| Formula | Space group | System | Theory | Volume per atom [Å3/atom] | measured |
|---|---|---|---|---|---|
| hexagonal Ag₃Sb | No. 187 | -2% biaxial strain in the (0001) plane | AM05 | 18.8 | unstrained Ag3Sb (Pmm2): volume 18.93 Å³/atom (diffraction) |
| CsCl-type LiAu | No. 221 | - | AM05 | 14.4 | - |
| trigonal Ga₃AlSb₄ | No. 156 | - | PBEsol | 28.6 | - |
| monoclinic Ta₃VO₁₀ | No. 6 | - | PET-MAD-S 1.6 (machine-learned potential) | 13.4 | - |
| ScGeSbTe4 | F222 | - | MS2 | 29.8 | - |
| HfZr | P-6m2 | +1% biaxial strain in the (0001) plane | PBEsol | 22.3 | - |
| trigonal CdHgCa₂S₄ | No. 156 | - | r2SCAN | 28.3 | - |
| 4H-SiC | - | -1% uniaxial strain along [0001] | MEAM (force field) | 10.3 | unstrained SiC (R3m): volume 10.36 Å³/atom (diffraction) |